DFT results

compound  space group  system  experimental value  theory  remark  result
Li2AgP  P63/mmc  (0001) surface, 15.3 Å film  -  PET-OMAD-S (machine-learned potential)  -  surface energy 0.45 J/m2
TiO2 (titanium(IV) oxide)  Pnma  (001) surface, 18.0 Å slab  TiO2 (rutile, P42/mnm): mean surface energy = 2.2 J/m² (calorimetry)  optB86b-vdW  doubtful: it includes the strain energy of another functional's geometry  surface energy 0.84 J/m2
ordered Hf0.5Ti1.5CN  Pmm2  neutral hafnium vacancy (VHf), 32-atom supercell, elemental reference states  -  SCAN  doubtful: it includes the strain energy of another functional's geometry  formation energy 5.59 eV
GaAlN2  -  (11-20) film, about 8 Å thick, with B for the outermost Ga  -  PBEsol  -  ionization energy 5.37 eV
AgAuI2In2N2  C2  -  -  PBE+D3(BJ)  -  theoretical band gap 0.17 eV
CdMgS3Zn  P3m1  neutral antisite magnesium on the zinc sublattice (MgZn), 24-atom supercell, elemental reference states  -  PET-OMat-S (machine-learned potential)  -  formation energy -1.28 eV
In  -  (0001) film, about 14 Å thick  -  PBE  -  work function 3.88 eV
ordered Ba0.5Sr0.5ZrO3  Fm-3m  -  -  SevenNet-0 (machine-learned potential)  -  Poisson's ratio (Hill average) 0.263; longitudinal speed of sound in a polycrystal 7.003 km/s; transverse speed of sound in a polycrystal 3.973 km/s; elastic Debye temperature 532.0 K
Sn2S3Se  Pmc21  sheet, 2 layers  -  rSCAN  doubtful  electron affinity 5.26 eV
Al5Mg  C2/m  (010) surface, 5.8 Å slab  -  MEAM (force field)  -  surface energy 0.83 J/m2
ordered Ta0.8Nb0.2N  P-6m2  zirconium substitutional on niobium (ZrNb), 1 out of 4  -  r2SCAN+SOC  -  substitution energy -0.20 eV
ordered In0.5Ga0.5As  P3m1  (11-20) surface, 8.4 Å slab  -  PBE  -  ionization energy 5.11 eV
Sr  Fm-3m  (001) surface, 9.0 Å film  -  PBE  -  mean distance to the nearest neighbour 4.227 Å; distance between the film's outermost nuclei 5.939 Å; shortest distance between two atoms 4.227 Å
ordered Sn0.125Si0.375Ge0.5  P-43m  neutral tin vacancy (VSn), 32-atom supercell, elemental reference states  -  r2SCAN  -  formation energy 2.92 eV
Sb2Se2Te  R3m  isolated sheet, 1L  -  HSE06@PBE  doubtful  electron affinity 3.96 eV
ordered AlP0.8As0.2  R3m  sulfur substitutional on phosphorus (SP) (site 1 of 4), 1 out of 12  -  HSEsol  -  theoretical widest gap near the Fermi level 1.786 eV; theoretical gap between filled and empty levels 0.000 eV
InN4Sc2Y  I4/mmm  carbon substitutional on nitrogen (CN) (next to 1 In, 4 Sc and 1 Y), 1 out of 16  -  PBEsol  -  lattice constant a 4.658 Å; lattice constant c 9.203 Å; mean distance from the doped site to its 6 nearest neighbours 2.331 Å; change in volume per atom 0.608 %
AlGaO3  R3c  (11-20) surface, 9.9 Å slab  -  PBEsol+D3  -  electron affinity 5.01 eV
TaWSi4  Cmmm  (010) surface, 11.9 Å film  -  PBEsol  -  surface energy 2.49 J/m2
ε-indium(II) selenide  -  isolated sheet, 3 ML  InSe (layered, R3m): electron affinity = 4.45 eV (few layers)  LDA  -  electron affinity 5.12 eV
Fe3NiSi2  Amm2  -  -  PBE  -  density of states within about 0.4 eV of the Fermi level 0.792 states/eV per atom; spin polarisation near the Fermi level -27.64 %; largest spin moment on one atom 1.827 μB
Bi3SbTe6  Pm  isolated sheet, 1L  -  PBEsol+D3(BJ)  doubtful: it includes the strain energy of another functional's geometry  formation energy -0.02 eV/atom
ordered Sr0.5Ca0.5Zn2P2  C2/m  (010) surface, 4.0 Å slab  -  HSE06@PBE  -  ionization energy 4.78 eV
Mo2Si6W  C222  (001) surface, 13.2 Å slab  -  revPBE  -  theoretical band gap 0.00 eV
PtS2 (platinum disulphide)  P-3m1  isolated sheet, 2 ML  -  optB88-vdW  -  cleavage energy 0.43 J/m2
InN3Sc2  P-3m1  cadmium substitutional on indium (CdIn), 1 out of 8  -  r2SCAN  doubtful  substitution energy 1.77 eV
ordered Ge0.5Sn0.5O2  P2_1/c  (001) surface, 5.1 Å slab  -  r2SCAN+D3(BJ)-ATM  -  ionization energy 7.75 eV
Al2CuIr  Cmme  (110) surface, 10.8 Å slab  -  PBE+rVV10L  -  work function 4.80 eV
BrCY  C2/m  neutral carbon interstitial (C_i), 24-atom supercell, elemental reference states  -  r2SCAN  doubtful: it includes the strain energy of another functional's geometry  formation energy 1.97 eV
delafossite AgInO2  R-3m  (11-20) surface, 4.9 Å film  -  optB88-vdW  -  electron affinity 4.61 eV
ordered MgTe0.25Se0.75  R3m  (11-20) surface, 8.7 Å slab  -  SCAN  -  electron affinity 3.25 eV
β-TiCl3  P63/mcm  -  -  LDA  -  largest spin moment on one atom 0.016 μB